trigonal ZnMg2O3(10-10) [P-3m1], 10.4 Å thick film by DFT (PBEsol) (remark: doubtful: the gap is so narrow that the bands may be crossed or inverted) -> computed lowest direct band-gap energy E_dir 0.145 eV
orthorhombic Hf3WSe8 [Pmm2] by PBE+D3(BJ) -> DOS within ~0.4 eV of EF 0.417 states/eV per atom
orthorhombic Nb2TiTaO8 [Pmmm] by DFT (r2SCAN) -> average distance d_avg from Ti to the 6 nearest atoms 2.027 Å
WC-type NbN [P-6m2], (11-20) surface, 8.8 Å film by PET-MAD-S 1.6 (machine-learned potential) -> surface energy σ 3.32 J m⁻²
rhombohedral cadmium dichloride [R-3m], 2D form, thickness of 2 layers by HSE06@PBE -> computed energy gap 5.06 eV; vs experimental value: bulk CdCl2 (R-3m): band gap = 6.4 eV (single crystal, near-normal-incidence reflectance)
zinc-blende CdSe [F-43m], (110) surface, 8.6 Å film by hybrid DFT (HSE06) -> electron affinity 3.95 eV; vs experimental value: CdSe (wurtzite, P63mc): electron affinity = 4.95 eV (300 K)
trigonal MoTiN2 [P-3m1] by DFT (PBE) -> V/N 9.9 Å³/atom
monoclinic In2PAs [Cm] by DFT (PBE) -> density ρ 5.009 g/cm^3, average nearest-neighbor distance ⟨dNN⟩ 2.601 Å, a 7.418 Å, lattice parameter b 12.86 Å, c lattice constant 7.415 Å, angle β between the conventional lattice vectors a and c 109.4 deg
monoclinic Ga2InScO6 [Cm] by DFT (PBEsol) -> V/N 11.6 Å³/atom
Li12Cl9IBr2 [C2/m] by DFT (PBE) -> formation enthalpy -1.75 eV/atom
indium(II) sulfide, Sb_S in a sheet, dopant: Sb, 5.56% by DFT (PBE) -> out-of-plane distance between the outermost atoms 5.609 Å, avg. dopant–NN distance (3 neighbors) 2.772 Å, per-atom area change ΔA/A0 2.457 %
trigonal AlGaN2 [P3m1] by DFT (r2SCAN) -> total (electronic + ionic) dielectric constant 8.9
vacancy-ordered double perovskite cesium hexachlorotellurate(IV) by GW (G₀W₀@PBEsol) -> computed energy gap 4.49 eV; vs experimental value: optical gap = 3.15 eV (powder, 300 K, UV-vis absorption)
NaAu2CdGe2 [Imm2], (100) surface, 6.4 Å film by DFT (PBEsol) -> surface energy σ 0.84 J m⁻²
trigonal Cd2SeTe(11-20) [P3m1], 4.5 Å thick film by PET-OMAD-S (machine-learned potential) -> surface energy σ 0.22 J m⁻²
cubic Hf4CN3 [Pm-3m] by DFT-LDA -> bulk modulus B0 300 GPa
trigonal Ni9PtFe2 [P-3m1] by DFT (PBE) -> aggregate shear-wave velocity VS 3.009 km s⁻¹, ΘD (elastic) 443.3 K
2H-tungsten(IV) telluride, 2D form, thickness of 2 layers by PBE+SOC -> electron affinity 3.63 eV
trigonal GaAgCs2Cl6(11-20) [P-3m1], 14.8 Å thick film by PBE+D3(BJ) -> E_vac − E_VBM 5.63 eV
Zr4PtPd3Ge4 [Pm] by DFT (PBE) -> formation enthalpy -0.93 eV/atom
trigonal TiZrRuN3 [P3m1], S_N (next to 3 Ru and 3 Ti), dopant: S, 16.7% by DFT (PBEsol) -> DOS within ~0.4 eV of EF 0.348 states/eV per atom
Ga4C3 [R-3m], neutral C vacancy (6-fold site), 28-atom cell by TASK -> computed energy gap between occupied and unoccupied states 0.000 eV
triclinic In3As2Sb [P1] by hybrid DFT (HSE06) -> computed energy gap between occupied and unoccupied states 0.016 eV
trigonal YLuO3 [P3m1], Ba_Lu, (0001)-oriented, in-plane biaxial strain of +1%, 1 of 6 sites doped by HSEsol -> computed widest band gap in the vicinity of the Fermi level 5.404 eV, computed energy gap between occupied and unoccupied states 0.141 eV, net magnetic moment of the simulation cell (spin only) 0.967 Bohr magnetons, highest spin magnetic moment among all atomic sites 0.164 Bohr magnetons